DFT results

Crystal & Space group & System & Method & Remark & Result & expt. \\
\hline
Hf2Sn2S3Se5 & P3m1 & Bi substituting for Se (site 3 of 5), 1 in 15 & LDA & doubtful: the moment doesn't fit the electron count, so bands are partly filled on this k-mesh & calculated occupied-unoccupied gap 0.000 eV & - \\
Sn$_{3}$GeSSe$_{7}$ & P3m1 & As$_{\mathrm{Se}}$ (site 6 of 7), sublattice concentration 1/21 & r²SCAN+rVV10 & - & calculated occupied-unoccupied gap 0.000 eV & - \\
Ba$_{5}$Cr$_{5}$O$_{14}$ & P$\bar{3}$m1 & - & PBEsol0 & not the ground state & calculated occupied-unoccupied gap 2.530 eV; largest local spin magnetic moment μ$_{spin}$ 2.502 μ_B & ordered moment 2.1 μB (5-layer polytype, for Cr, 5 K, neutron powder diffraction) \\
ordered Ga$_{0.8}$Al$_{0.2}$Sb & Cm & V$_{\mathrm{Ga}}$[0] (site 2 of 4), 30 atoms/cell & r²SCAN+rVV10 & - & calculated occupied-unoccupied gap 0.000 eV & - \\
In$_{3}$BAs$_{2}$Sb$_{2}$ & P1 & Ge$_{\mathrm{In}}$ (site 1 of 3), sublattice concentration 1/12 & mBEEF & - & calculated occupied-unoccupied gap 0.000 eV & - \\
KCuH$_{2}$ & C2/m & V$_{\mathrm{Cu}}$[0], 32 atoms/cell & r2SCAN & - & calculated occupied-unoccupied gap 0.000 eV & - \\
Al$_{3}$B$_{3}$As$_{4}$Sb$_{2}$ & P3m1 & Si$_{\mathrm{As}}$ (site 2 of 4), sublattice concentration 1/12 & r2SCAN & - & calculated occupied-unoccupied gap 0.000 eV & - \\
YVO$_{3}$ & Pnma & - & HSE06 & - & calculated occupied-unoccupied gap 2.399 eV; largest local spin magnetic moment μ$_{spin}$ 1.851 μ_B & ordered moment 1.72 μB (low-temperature perovskite phase (below 75 K), single crystal, for V, neutron diffraction magnetic refinement) \\
cubic indium(III) nitride & - & F$_{\mathrm{N}}$, sublattice concentration 1/16 & HSE06 & - & calculated occupied-unoccupied gap 0.000 eV & - \\
In$_{4}$Ga$_{3}$AlP$_{8}$ & Pm & V$_{\mathrm{Ga}}$[0] (site 2 of 3), 32 atoms/cell & HSE06 & - & calculated occupied-unoccupied gap 0.000 eV & - \\
Hf$_{4}$S$_{2}$Se$_{5}$Te & Pm & Br$_{\mathrm{Se}}$ (site 5 of 5), sublattice concentration 1/10 & LDA & - & calculated occupied-unoccupied gap 0.000 eV & - \\
B-gadolinium(III) oxide & - & Eu$_{\mathrm{Gd}}$ (site 2 of 3), sublattice concentration 1/12 & HSE06 & - & calculated occupied-unoccupied gap 3.359 eV; net spin magnetic moment per cell 83 μ_B; largest local spin magnetic moment μ$_{spin}$ 6.931 μ_B & - \\
zinc-blende InSb & F-43m & neutral In vacancy, 32-atom cell & PBEsol & - & calculated occupied-unoccupied gap 0.000 eV & - \\
zinc-blende boron phosphide & F$\bar{4}$3m & Br$_{\mathrm{P}}$, sublattice concentration 1/27 & WC & - & calculated occupied-unoccupied gap 0.000 eV & - \\
Hf3TiS2Se6 & P3m1 & Bi substituting for Se (site 4 of 6), 1 in 18 & optB88-vdW & - & calculated occupied-unoccupied gap 0.000 eV & - \\
monoclinic Ga2S3 & Cc & Cd substituting for Ga (site 2 of 2), 1 in 12 & HISS & - & calculated occupied-unoccupied gap 0.000 eV & - \\
K$_{2}$TiBr$_{4}$I$_{2}$ & C2/m & Nb$_{\mathrm{Ti}}$, sublattice concentration 1/4 & SOGGA11-X & - & calculated occupied-unoccupied gap 3.623 eV; net spin magnetic moment per cell 1 μ_B; largest local spin magnetic moment μ$_{spin}$ 0.795 μ_B & - \\
Y$_{2}$OS$_{2}$ & P2$_{1}$/c & P$_{\mathrm{S}}$ (5-fold site), sublattice concentration 1/16 & DD-r²SCANH & - & calculated occupied-unoccupied gap 2.073 eV; net spin magnetic moment per cell 1 μ_B; largest local spin magnetic moment μ$_{spin}$ 0.314 μ_B & - \\
Pb$_{3}$Sn$_{2}$Se$_{2}$Te$_{3}$ & R3m & Cl$_{\mathrm{Se}}$ (next to 6 Pb), Cl doping level: 16.7% & PBEsol & - & calculated occupied-unoccupied gap 0.000 eV & - \\
Ge4Si & I41/amd & neutral Si vacancy, 50-atom cell & WC & - & calculated occupied-unoccupied gap 0.000 eV & - \\
MgCd4Te5 & R3m & Bi substituting for Te (site 4 of 5), 1 in 20 & HSE06 & - & calculated occupied-unoccupied gap 0.000 eV & - \\
In3AlN3As & Pm & under +2.4% of biaxial strain in the (100) plane (on the ordered crystal's own axes) & PBEsol & - & calculated occupied-unoccupied gap 0.000 eV & - \\
Zr4Co24GaSi13 & P-6 & - & PBEsol & - & calculated occupied-unoccupied gap 0.000 eV & - \\
rock-salt silver(I) chloride & Fm$\bar{3}$m & Hg$_{\mathrm{Ag}}$, sublattice concentration 1/16 & LDA (VWN) & - & calculated occupied-unoccupied gap 0.000 eV & - \\
ordered CdS$_{0.75}$Se$_{0.25}$ & R3m & In$_{\mathrm{Cd}}$ (site 1 of 8), sublattice concentration 1/24 & HSE06 & - & calculated occupied-unoccupied gap 0.000 eV & - \\
Hg$_{2}$Zn$_{2}$SeTe$_{3}$ & P3m1 & V$_{\mathrm{Hg}}$[0] (next to 1 Se and 3 Te), 32 atoms/cell & N12 & - & calculated occupied-unoccupied gap 0.000 eV & - \\
Y4Ru6SiGe9 & P1 & middle pair & HSE12s & - & calculated occupied-unoccupied gap 0.158 eV & - \\
Ba$_{2}$Ti$_{13}$O$_{22}$ & Cmce & C$_{\mathrm{O}}$ (site 5 of 7), sublattice concentration 1/44 & PBEsol & - & calculated occupied-unoccupied gap 0.000 eV & - \\
FeAlF$_{6}$ & P$\bar{3}$1c & V$_{\mathrm{Fe}}$[0], 48 atoms/cell & HSE06 & - & calculated occupied-unoccupied gap 3.014 eV; net spin magnetic moment per cell 28 μ_B; largest local spin magnetic moment μ$_{spin}$ 4.296 μ_B & - \\
orthorhombic ReMo$_2$NbS$_8$ & Imm2 & neutral Nb self-interstitial (Nb$_\text{i}$), calculated in a cell of 24 atoms & HSE06+D3(BJ) & - & calculated occupied-unoccupied gap 0.000 eV & - \\
wolframite-type magnesium tungsten oxide & - & Co$_{\mathrm{W}}$, Co doping level: 12.5% & r²SCAN+rVV10 & - & calculated occupied-unoccupied gap 0.737 eV & - \\
SrCuAs & P6$_{3}$/mmc & - & r2SCAN & - & calculated occupied-unoccupied gap 0.099 eV & - \\